compound, symmetry, functional, remark, result, measured
UScBi2, R-3m, GGA-PBE, -, cell volume per atom 29.8 Å³/atom, -
CsAg2F5, "I4_1md, no. 109", r2SCAN+rVV10, -, magnetic moment 0.00 μ_B/atom, -
Cr3WO8, "Immm, no. 71", r2SCAN+U, -, density 6.36 g cm⁻³; energy relative to competing phases 8 meV/atom; density of states at the Fermi energy 0.12 per eV per atom, -
HoAuGe, P63mc, GGA-PBE, -, cell volume per atom 20.9 Å³/atom, volume 20.22 Å³/atom (diffraction)
MnNi2P2, P-4m2, r2SCAN+rVV10, -, largest local moment 3.35 μB; magnetic polarization J 0.38 T; abs((N_↑ − N_↓)/(N_↑ + N_↓)) at EF 30 %; energy of the lowest non-ferromagnetic order relative to the ferromagnetic state 65.5 meV per magnetic atom, -
Ce2SbN2, "I4/mmm, no. 139", GGA-PBE, -, ΔHf -1.29 eV/atom, -
Mn3TeO6, "R-3, no. 148", r2SCAN+U+rVV10, -, largest local moment 4.18 μB; magnetic polarization J 0.00 T; energy of the lowest non-ferromagnetic order relative to the ferromagnetic state -17 meV per magnetic atom, -
TaV3C4, I4/mmm, r²SCAN, -, theoretical bandgap 0.00 eV, -
CaCoO2, I-42d, r2SCAN+U, -, theoretical minimum direct energy gap 3.01 eV, -
C14 VBe2, P63/mmc, r²SCAN, -, largest local moment 0.71 μB; magnetic polarization J 0.00 T; abs((N_↑ − N_↓)/(N_↑ + N_↓)) at EF 0.0 %; energy of the lowest non-ferromagnetic order relative to the ferromagnetic state 0.0 meV per magnetic atom, -
Li7N2F, R-3m, GGA-PBE, -, theoretical minimum direct energy gap 0.83 eV, -
CuNCl, "C2/m, no. 12", r2SCAN+D3, -, magnetic moment 0.00 μ_B/atom, -
MgFe(OH)4, P-3m1, r2SCAN+rVV10, -, ΔHf -1.52 eV/atom, -
Sb2SiO5, "P-42_1m, no. 113", GGA-PBE, -, density 2.84 g cm⁻³; energy relative to competing phases 64 meV/atom; cohesive energy (E_coh) 4.98 eV/atom, -
Rb2SiAs2, "Ibam, no. 72", r²SCAN, -, density 3.57 g cm⁻³; energy relative to competing phases -115 meV/atom; cohesive energy (E_coh) 2.96 eV/atom, -
CsRbO, C2/m, r2SCAN+rVV10, -, density 4.36 g cm⁻³; energy relative to competing phases 29 meV/atom, -
PSI3, "P2_1/m, no. 11", r2SCAN+D4, -, theoretical bandgap 1.54 eV, -
Hf8Rh5B6, "Pm-3m, no. 221", r²SCAN, -, cell volume per atom 14.7 Å³/atom, -
TlAgMn2Te4, "Imma, no. 74", r2SCAN+rVV10, -, theoretical bandgap 0.00 eV, -
YWN3, "Ama2, no. 40", r²SCAN, -, ΔHf -1.17 eV/atom, -
Li5Mn3O8, "C2/m, no. 12", r2SCAN+U, the magnetic order is undecided, largest local moment 3.32 μB; magnetic polarization J 0.86 T; energy of the lowest non-ferromagnetic order relative to the ferromagnetic state 0.0 meV per magnetic atom, -
LaPd6Pb, "Fm-3m, no. 225", r²SCAN, -, density 11.60 g cm⁻³; cohesive energy (E_coh) 4.47 eV/atom; density of states at the Fermi energy 0.255 per eV per atom, -
eta2-CuAl, "C2/m, no. 12", r²SCAN, -, ΔHf -0.24 eV/atom, formation enthalpy -39.9 kJ/mol (η2)
K2BiScTe4, "R-3m, no. 166", HSE, -, theoretical bandgap 1.88 eV, -
Lu3CdN, "Pm-3m, no. 221", r²SCAN, -, magnetic moment 0.00 μ_B/atom, -
BaAg(CN)3, P21/m, r²SCAN, -, cell volume per atom 18.8 Å³/atom, -
HfTiS6, "Pm, no. 6", HSE06+D3, -, theoretical minimum direct energy gap 1.51 eV; density 4.71 g cm⁻³; energy relative to competing phases 14 meV/atom, -
NaPF6, "R-3m, no. 166", HSE, -, theoretical minimum direct energy gap 9.48 eV; density 2.84 g cm⁻³; energy relative to competing phases 44 meV/atom, NaPF6 (Fm-3m): density 2.369 g/cm³ (298 K)
PbSnS2, "P2_1/m, no. 11", r2SCAN+rVV10, -, ΔHf -0.58 eV/atom, -
Re2O5(OH), "Amm2, no. 38", r²SCAN, -, magnetic moment 0.00 μ_B/atom, -
LiMn2Ir4Si2, "I4/mmm, no. 139", r²SCAN, -, magnetic moment 0.00 μ_B/atom, -
Th2SbP2, "P4/nmm, no. 129", rev-vdW-DF2, -, density 8.54 g cm⁻³; energy relative to competing phases 35 meV/atom; density of states at the Fermi energy 0.45 per eV per atom, -